Computed values

| Crystal | Symmetry | Case | Theory | Remark | Result | measured |
|---|---|---|---|---|---|---|
| triclinic Mn₈LaSr₇Se₈O₄₈ | P1 | - | r²SCAN+U | - | theoretical band gap with spin-orbit coupling 0.93 eV | - |
| monoclinic Cu₂GdO₄ | C2/c | - | r2SCAN | - | shear modulus 66 GPa; Young's modulus 176 GPa | - |
| tetragonal Al₄Co₇Te₂ | P4mm | - | r2SCAN | - | density 7.11 g/cm³; energy above competing phases 117 meV/atom; cohesive energy 4.25 eV/atom; states at Fermi level 0.37 per eV per atom | - |
| orthorhombic NiNd₂Ge₃ | Imm2 | - | r2SCAN | - | shear modulus 52 GPa; Young's modulus 131 GPa | - |
| rhombohedral Hf₂PbBaO₆ | R3 | (011̄2) slab | r2SCAN | - | surface energy 1.1 J/m2 | - |
| tetragonal Ta₂SrO₆ | P4/m | - | r2SCAN | - | density 7.45 g/cm³; energy above competing phases 50 meV/atom; cohesive energy 7.11 eV/atom | - |
| K2CaSnCl6 | P21/c | - | r²SCAN+rVV10 | - | volume 29 Å³/atom | - |
| monoclinic SnMgLi₂S₄ | Pc | - | r²SCAN+rVV10 | - | magnetic moment 0.0 μB/atom | - |
| orthorhombic IrB | Pnma | - | r2SCAN | - | density 15.39 g/cm³; energy above competing phases 8 meV/atom; cohesive energy 6.88 eV/atom; states at Fermi level 0.25 per eV per atom | - |
| cubic TcBaO₃ | Pm3̄m | - | r2SCAN | - | formation energy -2.4 eV/atom | - |
| cubic Ni₃Hf | Pm3̄m | - | r2SCAN | - | formation energy -0.5 eV/atom | Ni3Hf (P63/mmc): formation enthalpy -200 kJ/mol |
| orthorhombic ordered MoTe₁.₅Se₀.₅ | Cmce | - | r²SCAN+rVV10 | - | bulk modulus 40 GPa | - |
| monoclinic ThGa₂I₆ | P2₁/c | - | r²SCAN+rVV10 | - | volume 40 Å³/atom | - |
| orthorhombic Sc₂O₃ | Pbcn | - | HSE06 | - | magnetic moment 0.0 μB/atom | - |
| orthorhombic Al₂ZrGe | Pmma | - | r2SCAN | - | bulk modulus 104 GPa | - |
| monoclinic WZr₁₁C₁₂ | C2/m | slab: large | RPBE | - | adsorption energy of H by RPBE -0.42 eV | - |
| rhombohedral Au₂Ti₃C₂Sb | R3m | - | r2SCAN | - | bulk modulus 136 GPa | - |
| Hf2TlSi2Sb2 | I4/mmm | - | r2SCAN | - | density 8.81 g/cm³; energy above competing phases 113 meV/atom; cohesive energy 4.56 eV/atom; states at Fermi level 0.42 per eV per atom | - |
| (NH4)3CsSn4F12 | P1 | - | r2SCAN | - | electronic permittivity by r2SCAN 2.52 | - |
| monoclinic Al₁₄Ca₁₁O₃₂ | C2 | interstitial copper atom (Cuᵢ) | r2SCAN | may include the filling of a band | binding energy of one added Cu atom -2.25 eV | - |
| triclinic InCd₆Hg₄AgTe₆Se₆ | P1 | spin polarisation off | r²SCAN+rVV10 | - | volume 31 Å³/atom | - |
| triclinic Cs₄BeGa₃Ti₃O₁₆As | P1 | - | HSE06 | - | magnetic moment 0.0 μB/atom | - |
| rhombohedral TaScC₂ | R3̄m | - | r2SCAN | - | density 8.87 g/cm³; energy above competing phases -38 meV/atom; cohesive energy 7.63 eV/atom; states at Fermi level 0.12 per eV per atom | - |
| Ca3MgCdSb2Te2 | R3m | - | r²SCAN+rVV10 | - | magnetic moment 0.0 μB/atom | - |